First-principles data

Calculations on the Hf-Ti-In compound Hf3Ti2In3 (space group Immm, orthorhombic) with PBEsol yield a Debye temperature derived from elastic moduli of 272.9 K.
Calculations on C2H2N4O12 (space group P2_1/c, monoclinic) with rVV10 yield an atomic volume of 11.3 Å^3/atom. As measured, C2H2N4O12 (P21/c) has a volume of 11.43 Å³/atom (173 K, diffraction).
With PET-OMat-S (machine-learned potential), we obtain for K4Ca4AsP3 (space group Amm2) an atomic volume of 32.3 Å^3/atom.
Calculations on ordered Mg0.5Zn0.5O (space group Cm, monoclinic) (+0.8% biaxial strain in the (001) plane) with r2SCAN yield an effective mass of electrons of 0.29 m0.
Calculations on Pb5GeO8 (space group P-1, triclinic) (+1% biaxial strain in the (001) plane) with OFR2 yield a computed minimum direct energy gap of 2.376 eV.
With CAM-B3LYP, we obtain for Au3TeO3F3 (space group R3, rhombohedral) a computed minimum direct energy gap of 3.012 eV.
Calculations on the Ru-Pt compound Ru3Pt (space group I4/mmm, tetragonal) with PET-OMat-S (machine-learned potential) yield a formation energy from the elements of 0.06 eV per atom.
Calculations on ordered Cs0.4Na0.2Li0.4Br (space group P1, triclinic) (+1.5% uniaxial strain along [100]) with PBEsol (remark: doubtful: the cell's symmetry or starting geometry may have kept it from a lower structure) yield an atomic volume of 32.7 Å^3/atom.